Simulation summary

lanthanum manganite (space group Pnma); PBE+U; maximum atomic magnetic moment μ_max 3.41 Bohr magnetons; magnetization 0.73 T; energetic preference for ferromagnetism over the lowest-lying alternative ordering 7 meV per magnetic atom [experiment: ordered moment = 3.87 μB (for Mn)]
TaTiTe4 (space group P-31m); r2SCAN+rVV10; maximum atomic magnetic moment μ_max 0.09 Bohr magnetons; magnetization 0.01 T; abs((N_↑ − N_↓)/(N_↑ + N_↓)) at EF 9 %; energetic preference for ferromagnetism over the lowest-lying alternative ordering 0.0 meV per magnetic atom